Ni2PdCuSn4 [P-3m1] by r2SCAN => average DOS within approximately ±0.2 eV of the Fermi level 0.470 states/eV per atom
orthorhombic chlorine [Pbca], at a pressure of 2 GPa by HSE12s => me* 2.34 m_e
Mg6ZnAl [Amm2] by vdW-DF2 (remark: doubtful: it includes the strain energy of another functional's geometry) => formation energy -0.03 eV atom⁻¹
tetragonal Pb2CdSnS4 [P4mm] by PBEsol => formation energy -0.49 eV atom⁻¹
monoclinic Ge4SeTe3 [Pm], uniaxial strain ε = +1.6% along [100] by r2SCAN (remark: doubtful: the gap is so narrow that the bands may be inverted) => hole effective mass (harmonic mean over directions) 0.129 m_e
stannite-type Cu2CdGeTe4, +4.5% [110]/[001] shear strain by N12 => strain energy per atom 5.056 meV atom⁻¹, shear stress τ 1.292 GPa
C3H9ClSn [P21/m] by HLE17 (remark: doubtful) => hole effective mass (harmonic mean over directions) 4.169 m_e
hexagonal UPtSn [P-62m] by r2SCAN => average DOS within approximately ±0.2 eV of the Fermi level 0.782 states/eV per atom, DOS spin polarization near EF 72.87 %, max. atomic spin moment ms 2.578 μB
monoclinic Cu2HgSnS2Se2 [C2] by r2SCAN => E − E(Fmm2 ordering) 2.667 meV atom⁻¹
tetragonal ThRhAs [P-42m] by SevenNet-l3i5 (machine-learned potential) => volume 23.4 Å³ per atom
tetragonal V2CrMo3Mn6 [I4mm], at a pressure of 4.5 GPa by r2SCAN => average DOS within approximately ±0.4 eV of the Fermi level 0.965 states/eV per atom
Pd7Al [I4/mmm] by SevenNet-l3i5 (machine-learned potential) => volume 15.2 Å³ per atom
monoclinic Mg8TiSi3O16 [Pm] by SevenNet-l3i5 (machine-learned potential) => volume 10.9 Å³ per atom
TiTaCo5Pt [Pmm2] by PBEsol => polycrystalline shear modulus in the Voigt-Reuss-Hill approximation 147.9 GPa, E_VRH 373.3 GPa, Poisson's ratio (Hill) 0.262, longitudinal wave velocity of the polycrystalline aggregate 6.056 km/s, transverse sound velocity vt of the polycrystalline aggregate 3.437 km/s, Debye temperature (elastic) 498.1 K
rhombohedral magnesium thiogallate [R3m] by PBEsol => volume 19.2 Å³ per atom; vs experimental value: MgGa2S4 (C2/c): volume 20.81 Å³/atom (diffraction)
B1 cadmium selenide, +3.6% [110]/[001] shear strain by WC => calculated VBM–CBM gap 0.00 eV; vs experimental value: unstrained CdSe (wurtzite, P63mc): band gap 1.73 eV (at Γ)